First-principles data

Formula & Symmetry & Method & Remark & Result & lab value \\
\hline
WMn2FeP4 & Cc & DFT (r2SCAN) & - & maximum local magnetic moment 2.89 μ_B; magnetization 0.43 T; abs(P(EF)) 72 % & - \\
Co3Al4 & R-3m & DFT (r2SCAN) & the magnetic order is undecided & maximum local magnetic moment 0.51 μ_B; magnetization 0.00 T; abs(P(EF)) 0.0 %; ferromagnetic stabilization energy relative to the lowest competing magnetic order -0.8 meV per magnetic atom & - \\
Ca2Mn2SbAs3 & Imm2 & r2SCAN+rVV10 & - & maximum local magnetic moment 3.85 μ_B; magnetization 0.00 T; ferromagnetic stabilization energy relative to the lowest competing magnetic order -456 meV per magnetic atom & - \\
RbFeO2 & I-42d & DFT-PBE & - & maximum local magnetic moment 3.19 μ_B; magnetization 0.00 T; ferromagnetic stabilization energy relative to the lowest competing magnetic order -658 meV per magnetic atom & RbFeO2 (Pbca): ordered moment 3.925 μB (for Fe, neutron powder diffraction) \\
GdS2 & P21/c & DFT-PBE & - & maximum local magnetic moment 6.89 μ_B; magnetization 0.00 T; ferromagnetic stabilization energy relative to the lowest competing magnetic order -4 meV per magnetic atom & - \\
Zr5FeSb3 & P63/mcm & DFT (r2SCAN) & - & maximum local magnetic moment 2.43 μ_B; magnetization 0.00 T; abs(P(EF)) 0.0 %; ferromagnetic stabilization energy relative to the lowest competing magnetic order -8 meV per magnetic atom & - \\
Ba2SrIrO6 & R-3 & DFT (r2SCAN) & - & maximum local magnetic moment 1.17 μ_B; magnetization 0.00 T; ferromagnetic stabilization energy relative to the lowest competing magnetic order -39 meV per magnetic atom & - \\
orthorhombic LaYbO3 & Pnma & DFT (r2SCAN) & - & maximum local magnetic moment 0.93 μ_B; magnetization 0.16 T; ferromagnetic stabilization energy relative to the lowest competing magnetic order 1 meV per magnetic atom & ordered moment 0.87 μB (for Yb, 1.5 K, neutron powder diffraction) \\
NiHfTaO6 & P42nm & DFT-PBE & - & maximum local magnetic moment 0.80 μ_B; magnetization 0.11 T; ferromagnetic stabilization energy relative to the lowest competing magnetic order 0.0 meV per magnetic atom & - \\
SrCrP & P4/nmm & DFT (r2SCAN) & - & maximum local magnetic moment 3.52 μ_B; magnetization 0.00 T; abs(P(EF)) 0.0 %; ferromagnetic stabilization energy relative to the lowest competing magnetic order -521 meV per magnetic atom & - \\
Mg7Mn & Im-3m & DFT (r2SCAN) & - & maximum local magnetic moment 4.25 μ_B; magnetization 0.27 T; abs(P(EF)) 16 % & - \\
EuVO2N & P4/mmm & DFT (r2SCAN) & - & maximum local magnetic moment 6.49 μ_B; magnetization 1.41 T; abs(P(EF)) 80 %; ferromagnetic stabilization energy relative to the lowest competing magnetic order 10 meV per magnetic atom & - \\
Co4F11 & P1 & DFT (r2SCAN) & - & maximum local magnetic moment 3.01 μ_B; magnetization 0.05 T; abs(P(EF)) 53 %; ferromagnetic stabilization energy relative to the lowest competing magnetic order -67 meV per magnetic atom & - \\
BiUTe & P4/nmm & r2SCAN+rVV10 & the magnetic order is undecided & maximum local magnetic moment 2.72 μ_B; magnetization 0.37 T; abs(P(EF)) 73 %; ferromagnetic stabilization energy relative to the lowest competing magnetic order 2 meV per magnetic atom & saturation moment per atom 0.7333 μB (single crystal, along c, 2 K, VSM magnetisation against field) \\
Mn2(CN2)S & P-6m2 & DFT (r2SCAN) & - & maximum local magnetic moment 4.13 μ_B; magnetization 0.00 T; ferromagnetic stabilization energy relative to the lowest competing magnetic order -165 meV per magnetic atom & - \\
Mn4Ni4H & I4/mmm & DFT (r2SCAN) & - & maximum local magnetic moment 3.39 μ_B; magnetization 2.12 T; abs(P(EF)) 16 %; ferromagnetic stabilization energy relative to the lowest competing magnetic order 99 meV per magnetic atom & - \\